Simulation summary

Measurements on GaS (P63/mmc) find a volume of 21.57 Å³/atom (diffraction). revPBE predicts that β-GaS in P6₃/mmc (remark: it relaxed far from the starting structure) has a mean atomic volume of 30.0 A^3/atom.
B3LYP predicts that NbBr5 in P-1 (remark: it relaxed far from the starting structure) has a calculated lowest direct bandgap of 3.07 eV.
When ZnSnAs2 (I-42d) is measured, the formation enthalpy is -58.6 kJ/mol. HSEsol predicts that chalcopyrite ZnSnAs₂ has an E_form of -0.25 eV/atom.
When NiO (Fm-3m) is measured, the formation enthalpy is -244 kJ/mol, or -1.26 eV/atom (298 K). PBEsol predicts that rock-salt NiO has an E_form of -0.65 eV/atom.
In experiments on ScRh3 (Pm-3m), the formation enthalpy is -206.8 kJ/mol (powder, direct synthesis calorimetry). MS2 predicts that L12 ScRh₃ has an E_form of -0.60 eV/atom.
r²SCAN+rVV10, Reuss's bound at 300 K gives kagome CsTi₃Bi₅ a K_0 of 20 GPa.
In the lab, MnAs (P63/mmc) shows a formation enthalpy of -56.9 kJ/mol, or -0.295 eV per atom. PBE gives α-MnAs in P63/mmc an E_form of -0.21 eV/atom.
As measured, CeC2 (I4/mmm) has a volume of 16.21 Å³/atom (diffraction). r²SCAN+rVV10 gives tetragonal CeC₂ a mean atomic volume of 15.2 A^3/atom.
r²SCAN predicts that NbFeSb half-Heusler has a shear modulus (isotropic average) of 89.1 GPa, an elastic stiffness c12 of 97.2 GPa and an elastic stiffness c13 of 97.2 GPa.
Experimentally, Mn1 P1 Se3 (R-3) has a band gap of 2.29 eV (295 K, optical transmission). optB88-vdW predicts that Mn1 P1 Se3 in R3̄ has a calculated band gap of 0.84 eV.
When RbI (Fm-3m) is measured, the highest zone-centre phonon is 76 cm⁻¹ (film, far-infrared transmission). vdW-DF3-opt2 gives B1 RbI (remark: without LO-TO splitting) a highest-frequency Γ mode without LO–TO splitting of 82 cm-1.
revPBE+D3 gives otavite (CdCO₃) in R3̄c an elastic stiffness c33 of 93.0 GPa, an elastic stiffness c44 of 33.8 GPa and an elastic stiffness c66 of 42.8 GPa.
Measurements on CoS2 (Pa-3) find an ordered moment of 0.85 μB (for Co, neutron diffraction). r²SCANh gives pyrite CoS₂ a μ_spin(Co) of 1.18 μB.
PBE0 predicts that orthorhombic Al₂W₃O₁₂ has a highest Γ-point phonon frequency including LO-TO splitting of 1081 cm-1.
PBE+D3 gives nickelphosphide (Ni₃P) a shear modulus (isotropic average) of 65.8 GPa, an effective isotropic Young modulus Y of 179 GPa, an isotropic Poisson ratio ν of 0.360, an elastic stiffness c11 of 281 GPa, an elastic stiffness c12 of 187 GPa and an elastic stiffness c13 of 171 GPa.
When BaS (Fm-3m) is measured, a = 6.363 Å (cubic). HSE06+D3 predicts that rock-salt BaS in Fm-3m has a cell length a of 6.312 angstrom.
Experiment gives BiNbO4 (P-1) an optical gap of 3.36 eV (at an unstated temperature, by diffuse reflectance, on a polycrystal). PBE+D3 gives BiNbO₄ (bismuth niobium oxide) in Pnna a calculated lowest direct bandgap of 3.11 eV.
BEEF-vdW, with its ensemble's spread predicts that L21 Pd₂HfGa has an E_form of -0.68 eV/atom.
revPBE predicts that Cr2O3 in R-3c (remark: without LO-TO splitting) has a highest-frequency Γ mode without LO–TO splitting of 599 cm-1.
When Ni3Al (Pm-3m) is measured, the saturation moment per atom is 0.0563 μB (magnetization measurement). HSE06 predicts that γ′-Ni₃Al has a total magnetic moment per atom of 0.31 Bohr magnetons per atom.
Measurements on SrPbO3 (Pnma) find a formation enthalpy of -949.4 kJ/mol (powder, 298.15 K, isoperibol solution calorimetry in 6M HCl). BLYP predicts that orthorhombic perovskite SrPbO₃ has an E_form of -1.77 eV/atom.
optB86b-vdW predicts that MnAl2O4 spinel in Fd-3m has a calculated lowest direct bandgap of 2.43 eV.
r²SCAN0 predicts that FeGa3 in P42/mnm (on the r2SCAN structure) has a calculated lowest direct bandgap of 2.32 eV.
In experiments on Bi12TiO20 (I23), the C11 is 112 GPa (295 K, piezoelectric resonance) and the C12 is 28 GPa (295 K). MS2 predicts that sillenite Bi₁₂TiO₂₀ has a shear modulus (isotropic average) of 33.4 GPa, an effective isotropic Young modulus Y of 84.7 GPa, an isotropic Poisson ratio ν of 0.267, an elastic stiffness c11 of 125 GPa, an elastic stiffness c12 of 28.3 GPa and an elastic stiffness c13 of 28.3 GPa.